Simulation summary

* rhombohedral Sc3In2N5 [R-3m]: PBEsol a-axis lattice constant 3.234 Å, c 38.91 Å, density ρ 6.143 g/cm³, mean nearest-neighbour (NN) spacing 2.255 Å, shortest N nearest-neighbour distance 2.235 Å, longest N–X distance (X = first-shell neighbor) 2.315 Å
* tetragonal Ti2PdZn [P4/mmm]: PBEsol a-axis lattice constant 3.189 Å, c 5.941 Å, density ρ 7.353 g/cm³, mean nearest-neighbour (NN) spacing 2.696 Å
* orthorhombic ZrNbTi2O8 [C222]: PBE a-axis lattice constant 5.550 Å, length of lattice vector b 10.03 Å, c 5.548 Å, density ρ 4.385 g/cm³, mean nearest-neighbour (NN) spacing 1.995 Å, shortest Zr nearest-neighbour distance 2.067 Å
* rhombohedral WSiC2 [R3m], [0001] axis strained uniaxially by +2.25%: PBEsol a-axis lattice constant 3.075 Å, c 17.12 Å, density ρ 8.382 g/cm³, mean nearest-neighbour (NN) spacing 1.937 Å, shortest W nearest-neighbour distance 2.030 Å, longest W–X distance (X = first-shell neighbor) 2.161 Å
* orthorhombic Cd3Hg3Zn2Se8 [Cmm2], +0.8% isotropic strain within the (001) plane: PBEsol a-axis lattice constant 8.534 Å, length of lattice vector b 8.534 Å, c 11.83 Å, density ρ 6.559 g/cm³, mean nearest-neighbour (NN) spacing 2.530 Å, shortest Zn nearest-neighbour distance 2.461 Å
* CsRbSnI6 [F-43m]: PBEsol a-axis lattice constant 11.51 Å, density ρ 4.792 g/cm³, mean nearest-neighbour (NN) spacing 3.135 Å, shortest Sn nearest-neighbour distance 2.868 Å, longest Sn–X distance (X = first-shell neighbor) 2.868 Å
* tetragonal SrY2Ta2O9 [I4/mmm], 4 GPa: r2SCAN a-axis lattice constant 3.892 Å, c 24.14 Å, density ρ 7.003 g/cm³, mean nearest-neighbour (NN) spacing 2.069 Å
* trigonal MoSeTe [P-3m1], +2.4% isotropic strain within the (0001) plane: rev-vdW-DF2 a-axis lattice constant 3.500 Å, c 13.40 Å, density ρ 7.067 g/cm³, mean nearest-neighbour (NN) spacing 2.628 Å, shortest Se nearest-neighbour distance 2.576 Å, longest Se–X distance (X = first-shell neighbor) 2.576 Å
* orthorhombic SiS2 [Ibam], +0.8% biaxial strain in the (001) plane: PBE+D3(BJ) a-axis lattice constant 5.450 Å, length of lattice vector b 9.640 Å, c 5.526 Å, density ρ 2.109 g/cm³, mean nearest-neighbour (NN) spacing 2.142 Å, shortest Si nearest-neighbour distance 2.142 Å; vs experimental value: SiS2 (Ibam): a = 5.564 Å (structure determination, on the paper's own axes); unstrained SiS2 (orthorhombic, Ibam): density = 2.04 g/cm³
* tetragonal BaSrZr2O6 [P4/mmm], 6 GPa: PBE a-axis lattice constant 4.154 Å, c 8.307 Å, density ρ 5.831 g/cm³, mean nearest-neighbour (NN) spacing 2.239 Å, shortest Zr nearest-neighbour distance 2.049 Å, longest Zr–X distance (X = first-shell neighbor) 2.104 Å
* tetragonal SrMg2PAs [P4mm]: r2SCAN a-axis lattice constant 4.420 Å, c 6.934 Å, density ρ 2.969 g/cm³, mean nearest-neighbour (NN) spacing 2.641 Å
* monoclinic TaVH [Cm], +1.5% isotropic strain within the (001) plane: PBEsol a-axis lattice constant 4.671 Å, length of lattice vector b 3.270 Å, c 4.375 Å, density ρ 11.57 g/cm³, mean nearest-neighbour (NN) spacing 1.836 Å, shortest H nearest-neighbour distance 1.768 Å